Simulation summary

| compound | space group | case | theory | remark | result | measured |
|---|---|---|---|---|---|---|
| B2 CoFe | - | (110) facet, d_slab = 9.9 Å | vdW-DF | - | DOS within ~0.2 eV of EF 0.647 states/eV per atom; spin polarization P close to the Fermi level -49.00 %; largest single-site spin moment (m_max) 2.941 Bohr magnetons | - |
| cubic barium stannate | Pm-3m | - | DFT-PBE | - | B0 134 GPa | bulk modulus 176 GPa (cubic perovskite, powder, 300 K, high-pressure synchrotron x-ray diffraction) |
| Ca4Zr4S7O5 | P1 | - | DFT-PBE | - | ΔHf -2.31 eV atom⁻¹ | - |
| rock-salt titanium nitride | - | substitutional C impurity at the N site, 1 out of 16 | DFT-PBE | doubtful | substitution energy 1.40 eV | - |
| rutile-type zirconia | - | neutral N interstitial, 24 atoms/cell | DFT-PBE | - | calculated widest DOS gap near the Fermi level EF 1.329 eV; calculated E_LUMO − E_HOMO 1.217 eV | ZrO2 (phase not stated): band gap 5.8 eV (gate oxide) |
| ordered GeSe0.5Te0.5 | Cm | - | DFT-PBEsol | - | G_Hill 34.37 GPa; Young's modulus (Voigt–Reuss–Hill average) 82.86 GPa; νH 0.205; longitudinal wave speed cL in a polycrystal 3.888 km s⁻¹; polycrystalline shear wave velocity 2.367 km s⁻¹ | - |
| L12 AuCu3 | - | (111) facet, d_slab = 8.6 Å | DFT-r2SCAN | - | work function φ 4.87 eV | - |
| B2SbAs | P-4m2 | substitutional Ge impurity at the Sb site, 1 out of 8 | DFT-PBE | doubtful | substitution energy -0.27 eV | - |
| W2Ag | Fmmm | (001) facet, d_slab = 20.8 Å | WC | - | DOS within ~0.2 eV of EF 0.778 states/eV per atom | - |
| TiAuAg2 | P4/mmm | (110) facet, d_slab = 7.1 Å | DFT-PBE | - | magnetic moment per atom 0.32 μB per atom | - |
| ordered Ge0.5Si2.5N4 | I-4 | neutral Si monovacancy (site 1 of 2), 28 atoms per supercell, pure elements as reference | DFT-PBE | - | ΔEf 10.12 eV | - |
| In2GaAl3Sb6 | Cm | - | DFT-PBEsol | - | G_Hill 26.07 GPa; Young's modulus (Voigt–Reuss–Hill average) 66.54 GPa; νH 0.276; empirically predicted hardness HV 3.936 GPa | - |
| In3AsP2 | Cmc2_1 | - | PBE+D3 | - | me* 0.03 mₑ | - |
| Co3Ni3Cd2N2 | Pmmm | - | DFT-r2SCAN | - | DOS within ~0.4 eV of EF 0.517 states/eV per atom; spin polarization P close to the Fermi level -55.91 %; largest single-site spin moment (m_max) 1.357 Bohr magnetons | - |
| InGaAl2Sb4 | Cm | - | DFT-PBEsol | doubtful: the gap is so narrow that the bands may be crossed or inverted | calculated band gap 0.02 eV | - |
| lithium gallate | P4_12_12 | (001) facet, d_slab = 8.0 Å | DFT (LDA) | - | electron affinity χ 4.05 eV | - |